{"compound": "CuAl2S4", "system": "point defect Sn_Al (4-fold site) in a sheet, 1 of 8 replaced", "method": "DFT-PBEsol", "density of states N(E) averaged over approximately E_F ± 0.4 eV [states/eV per atom]": 0.369}
{"compound": "Pb3Sn3S3TeSe2", "space_group": "Cm", "method": "DFT-PBEsol", "V/N [Å^3/atom]": 26.7}
{"compound": "ordered Sn0.5Ge0.25Si0.25O2", "space_group": "Pm", "method": "SevenNet-0 (machine-learned potential)", "bulk modulus [GPa]": 212}
{"compound": "Cd2ZnS2Se", "space_group": "Imm2", "system": "(010) slab, film 8.3 angstroms in thickness", "method": "PET-OMat-S (machine-learned potential)", "E_surf [J/m²]": 0.32}
{"compound": "NiFe", "space_group": "P-6m2", "system": "(11-20) slab, film 7.4 angstroms in thickness", "method": "DFT-PBEsol", "electron work function [eV]": 4.34}
{"compound": "VAlSb", "space_group": "P3_112", "method": "DFT (LDA)", "magnetic moment per atom [μ_B/atom]": 0.10}
{"compound": "Cs2Pt3S2Se2", "space_group": "Fmm2", "system": "(110) surface, 11.2 Å film", "method": "DFT (r2SCAN)", "computed band gap E_g [eV]": 0.00}
{"compound": "Cd2AsBr", "space_group": "P3m1", "system": "Sb substituting for Cd (4-fold site), 1 in 18", "method": "DFT (r2SCAN)", "remark": "doubtful: it includes the strain energy of another functional's geometry", "substitution energy [eV]": 0.95}
{"compound": "C (carbon)", "space_group": "Fmmm", "system": "point defect H_i^{×}, 24 atoms per supercell", "method": "SCC-DFTB+LJ (tight binding)", "remark": "doubtful", "total spin moment m_s of the cell [μB]": 0.000, "largest on-site spin moment [μB]": 0.000}
{"compound": "ZnCdBi4O12", "space_group": "Pm", "method": "SCAN", "remark": "doubtful: it includes the strain energy of another functional's geometry", "ΔE_mix vs. Pmn21 ZnBi2O6 and Pmn21 CdBi2O6 [meV atom⁻¹]": 7.392}
{"compound": "CdTe (cadmium(II) telluride)", "method": "PET-MAD-S 1.6 (machine-learned potential)", "isotropic shear modulus μ (Hill approximation) [GPa]": 8.81, "VRH Young's modulus [GPa]": 24.47, "elastic stiffness constant C11 [GPa]": 42.73, "elastic stiffness constant C12 [GPa]": 33.76, "elastic stiffness constant C44 [GPa]": 13.80, "Poisson's ratio from the Hill-averaged bulk and shear moduli": 0.389, "experiment": "shear modulus = 14.2 GPa, Young's modulus = 37 GPa (zincblende), C11 = 53.5 GPa (cubic), C12 = 36.5 GPa (single crystal, 293 K, ultrasonic), C44 = 19.6 GPa (zinc blende), Poisson's ratio = 0.4"}
{"compound": "thenardite-type disilver sulfate", "method": "mBJ", "computed band gap E_g [eV]": 3.37, "experiment": "band gap = 3.86 eV (orthorhombic, powder, 300 K, UV-vis-NIR diffuse reflectance)"}
{"compound": "ordered GaP0.25As0.75", "space_group": "Amm2", "system": "point defect V_Ga^{×} (next to 4 As), 32-atom supercell, referenced to the pure elements", "method": "MACE-MPA-0 (machine-learned potential)", "defect formation enthalpy ΔH_f [eV]": 2.40}
{"compound": "ordered HfSn0.5Ge0.5O4", "space_group": "Immm", "system": "point defect V_O^{×} (next to 1 Ge, 1 Hf and 1 Sn), 36-atom supercell, referenced to the pure elements", "method": "DFT-PBE", "remark": "doubtful: it includes the strain energy of another functional's geometry", "defect formation enthalpy ΔH_f [eV]": 4.29}
{"compound": "ordered AlSb0.75As0.25", "space_group": "P-43m", "method": "PBE+D3(BJ)", "bulk modulus [GPa]": 58}
{"compound": "ordered MgZnSn0.5Si0.5O4", "space_group": "Imm2", "method": "MACE-MPA-0+D3(BJ) (machine-learned potential)", "bulk modulus [GPa]": 163}
{"compound": "orthorhombic Ag3Sn", "method": "DFT-PBEsol", "ΔH_f [eV/atom]": -0.05, "experiment": "formation enthalpy = -16.7 kJ/mol (ε, 298 K, nominal composition Ag0.744Sn0.256, tin solution calorimetry)"}
{"compound": "HfO2 (hafnium(IV) oxide)", "space_group": "P4_2/nmc", "system": "(100) slab, film 9.0 angstroms in thickness", "method": "DFT (r2SCAN)", "remark": "doubtful: it includes the strain energy of another functional's geometry", "E_surf [J/m²]": 1.79}
{"compound": "ordered Ge0.8Si0.2", "space_group": "C2/m", "system": "(001) slab, d_slab = 16.5 Å, hydrogen termination", "method": "DFT-PBE", "distance between the slab's top and bottom atomic planes, not counting H [Å]": 15.71, "shortest distance between non-H atoms [Å]": 2.407}
{"compound": "ordered W0.5Mo0.5C", "space_group": "P-6m2", "system": "(11-20) slab, film 5.8 angstroms in thickness", "method": "DFT-PBEsol", "electron work function [eV]": 4.53}
{"compound": "GeSi2N4", "space_group": "P21/m", "system": "(010) surface, 5.9 Å film", "method": "PBE0@PBE", "computed band gap E_g [eV]": 3.63}
{"compound": "ordered Sb2Se1.5S1.5", "space_group": "P2/m", "system": "two-dimensional structure, 2-layer", "method": "PBEsol+D3(BJ)", "computed smallest direct gap [eV]": 0.338, "experiment": "Sb2Se1.5S1.5 (alloy, Pnma): band gap = 1.33 eV (nanostructure, optical absorption)"}
{"compound": "TiCu", "space_group": "P-6m2", "system": "(11-20) slab, film 7.9 angstroms in thickness", "method": "DFT-PBEsol", "average nearest-neighbor distance [Å]": 2.448, "separation of the film's two opposite outermost atomic planes [Å]": 6.828, "minimum interatomic distance [Å]": 2.380}
{"compound": "Hf3N4 (trihafnium tetranitride)", "space_group": "Fd-3m", "system": "point defect V_N^{×}, 28-atom simulation cell, N-rich chemical potentials", "method": "PET-MAD-S 1.6+D3(BJ) (machine-learned potential)", "defect formation enthalpy ΔH_f [eV]": 5.13}